Simulation summary

With r2SCAN, we obtain for Cs$_{2}$Ca$_{2}$PAs (P2$_{1}$/m, #11) an energy relative to the P4mm order of -0.526 meV/atom.

Calculations on SrLa2SnO6 (R3) (+2% biaxial strain in the (0001) plane, other dimensions held) with mBJ yield a calculated smallest direct gap of 4.722 eV.

Calculations on hafnium sesquioxide (Hf$_{2}$O$_{3}$) (C2/m, #12) with PBEsol yield a volume of 12.6 Å³ per atom.

Calculations on Nb$_{11}$Mo (Immm, #71) with PBEsol yield a density of states within about 0.4 eV of the Fermi level of 1.300 states/eV per atom.

With HSE06, we obtain for TaWNb2Si4P4 (I4mm) a density of states within about 0.4 eV of the Fermi level of 0.170 states/eV per atom.

With r2SCAN, we obtain for brookite (titanium dioxide) a calculated smallest direct gap of 2.684 eV. When it is measured, the band gap is 3.2 eV (brookite).

With HSE06, we obtain for CrAs2 (Pnnm) (spins up-down-up-down) a net magnetic moment of 0.00 μB per atom.

With v2-sregTM, we obtain for Mg$_{2}$FeIr$_{4}$Ge$_{3}$ (P-4m2, #115) a density of states within about 0.2 eV of the Fermi level of 0.435 states/eV per atom, a spin polarisation near the Fermi level of -6.44 % and a largest spin moment on one atom of 2.831 μB.

With PBEsol, we obtain for Ti$_{2}$CrPt$_{9}$ (P4/mmm, #123) ((110) in-plane biaxial strain of -1%) a lattice constant a of 3.885 Å, a lattice constant c of 11.55 Å, a density of 18.14 g/cm³, a mean distance to the nearest neighbour of 2.707 Å, a shortest distance from Pt to its first shell of neighbours of 2.692 Å and a longest distance from Pt to its first shell of neighbours of 2.773 Å.

With HSE06, we obtain for Mg3Y4Ag (P4/mmm) (-1.5% biaxial strain in the (110) plane) a calculated band gap of 0.00 eV.

With HSE06, we obtain for zinc-blende beryllium selenide ((111) in-plane biaxial strain of -3%) a calculated smallest direct gap of 5.201 eV, a hole mass (harmonic mean over directions) of 0.344 m_e, an energy relative to the unstrained cell of 20.49 meV/atom and a mean in-plane stress, positive in tension of -6.666 GPa. Experimentally, unstrained BeSe (zincblende, F-43m) has a smallest direct gap of 5.5 eV (direct gap at zone centre).

With MN15-L, we obtain for TaMoC2 (P-6m2) (+2.25% shear strain between [0001] and [11-20]) a density of states within about 0.2 eV of the Fermi level of 0.484 states/eV per atom and a mean Fermi velocity of 3.789 10⁵ m/s.

With SevenNet-0 (machine-learned potential), we obtain for cesium silver bismuth chloride double perovskite a volume of 32.9 Å³ per atom. When it is measured, the volume is 31.43 Å³/atom (293 K, diffraction).

Calculations on In2AlAs2Sb (P-3m1) (-1% biaxial strain in the (0001) plane) with r2SCAN yield a lattice constant a of 3.905 Å, a lattice constant c of 10.35 Å, a density of 6.419 g/cm³, a mean distance to the nearest neighbour of 2.780 Å, a shortest distance from Al to its first shell of neighbours of 2.666 Å and a longest distance from Al to its first shell of neighbours of 2.666 Å.

With HSE06+D3, we obtain for POI$_{3}$ (Pmn2$_{1}$, #31) (uniaxial [001] strain of +1.5%) a volume of 41.3 Å³ per atom.

Calculations on Ba$_{3}$Sn$_{2}$GeF$_{18}$ (R32, #155) with PBEsol yield a mean electron effective mass of 0.81 electron masses.